{"formula": "ordered AgTe0.5Se1.5", "sg": "Cc", "xc": "r2SCAN+rVV10", "total magnetic moment per atom [μ_B/atom]": 0.00}
{"formula": "InSiSb", "sg": "P-3m1", "xc": "r2SCAN+rVV10", "total magnetic moment per atom [μ_B/atom]": 0.00}
{"formula": "NaIn2AsSe2", "sg": "I-4m2", "xc": "r2SCAN+rVV10", "total magnetic moment per atom [μ_B/atom]": 0.00}
{"formula": "Sm2PdO4", "sg": "I4/mmm", "xc": "r²SCAN", "remark": "4f moments left out", "total magnetic moment per atom [μ_B/atom]": 0.00}
{"formula": "Pr2WC2", "sg": "P42/mnm", "xc": "r²SCAN", "remark": "4f moments left out", "total magnetic moment per atom [μ_B/atom]": 0.00}
{"formula": "NbV2C", "sg": "Cmcm", "xc": "r²SCAN", "total magnetic moment per atom [μ_B/atom]": 0.00}
{"formula": "Lu4(Te4O10)(SO4)4", "sg": "P-1", "xc": "r²SCAN", "total magnetic moment per atom [μ_B/atom]": 0.00}
{"formula": "CaAs2O6", "sg": "P-31m", "xc": "r²SCAN", "total magnetic moment per atom [μ_B/atom]": 0.00}
{"formula": "Re3Fe2Si3", "sg": "P63/mcm", "xc": "r²SCAN", "total magnetic moment per atom [μ_B/atom]": 0.00}
{"formula": "V12Ge3P", "sg": "Pmmm", "xc": "r²SCAN", "remark": "the magnetic order is undecided", "total magnetic moment per atom [μ_B/atom]": 0.05}
{"formula": "Ta2SbO6F", "sg": "Imma", "xc": "r2SCAN+rVV10", "total magnetic moment per atom [μ_B/atom]": 0.00}
{"formula": "Mg16B144PN15", "sg": "R3m", "xc": "r²SCAN", "total magnetic moment per atom [μ_B/atom]": 0.00}
{"formula": "Ni13In9", "sg": "C2/m", "xc": "GGA-PBEsol", "total magnetic moment per atom [μ_B/atom]": 0.00}
{"formula": "ScF3", "sg": "P6/mmm", "xc": "r²SCAN", "total magnetic moment per atom [μ_B/atom]": 0.00}
{"formula": "Ga24SnSi5O48", "sg": "P2/m", "xc": "r2SCANh", "total magnetic moment per atom [μ_B/atom]": 0.00}
{"formula": "Mn2CoGe", "sg": "Imm2", "xc": "r²SCAN", "total magnetic moment per atom [μ_B/atom]": 0.00, "experiment": "Mn2CoGe (F-43m): saturation moment per atom 0.7475 μB (polycrystal, 5 K, SQUID)"}
{"formula": "NaCeSe2", "sg": "R-3m", "xc": "r²SCAN", "remark": "the magnetic order is undecided", "total magnetic moment per atom [μ_B/atom]": 0.00}
{"formula": "Cd2Ge2As3N", "sg": "C2", "xc": "r2SCAN+rVV10", "total magnetic moment per atom [μ_B/atom]": 0.00}
{"formula": "Zr3RuO", "sg": "Cmcm", "xc": "LDA", "total magnetic moment per atom [μ_B/atom]": 0.00}
{"formula": "Mg7In2", "sg": "C2/m", "xc": "r²SCAN", "total magnetic moment per atom [μ_B/atom]": 0.00}
{"formula": "Ca7ZnSc16Se32", "sg": "C2/m", "xc": "r²SCAN", "total magnetic moment per atom [μ_B/atom]": 0.00}
{"formula": "Hf3AuN", "sg": "Cmcm", "xc": "r²SCAN", "total magnetic moment per atom [μ_B/atom]": 0.00}
{"formula": "Nb4GaC2", "sg": "Cmcm", "xc": "r²SCAN", "total magnetic moment per atom [μ_B/atom]": 0.00}
{"formula": "NaSbO2", "sg": "C2/c", "xc": "r²SCAN", "total magnetic moment per atom [μ_B/atom]": 0.00}
{"formula": "Pr2Pd2Cd", "sg": "P4/mbm", "xc": "r²SCAN", "remark": "4f moments left out", "total magnetic moment per atom [μ_B/atom]": 0.00}
{"formula": "Fe3Ir2", "sg": "C2/m", "xc": "r²SCAN", "total magnetic moment per atom [μ_B/atom]": 0.00}
{"formula": "Ta3Nb", "sg": "P4/mmm", "xc": "r²SCAN", "total magnetic moment per atom [μ_B/atom]": 0.00}
{"formula": "ZnZrNb2O8", "sg": "P2", "xc": "r2SCAN+rVV10", "total magnetic moment per atom [μ_B/atom]": 0.00}
{"formula": "clinopyroxene NaScGe2O6", "xc": "r2SCAN+rVV10", "total magnetic moment per atom [μ_B/atom]": 0.00}
{"formula": "Sr23PbHf4O32", "sg": "Cmmm", "xc": "r²SCAN", "total magnetic moment per atom [μ_B/atom]": 0.00}
{"formula": "ScAsTe", "sg": "P4/nmm", "xc": "r2SCANh", "total magnetic moment per atom [μ_B/atom]": 0.00}
{"formula": "PbSn(BO3)2", "sg": "R-3", "xc": "r2SCAN+rVV10", "total magnetic moment per atom [μ_B/atom]": 0.00}